Simulation summary

zinc-blende ZnSe in F-43m, no. 216
functional: PET-MAD-S 1.6 (machine-learned potential)
volume: 23 Å³/atom
measured: volume = 22.76 Å³/atom (diffraction)

MoCo2B4 in Immm, (001) surface, 12.4 Å film
functional: PBE
surface energy: 2.3 J/m2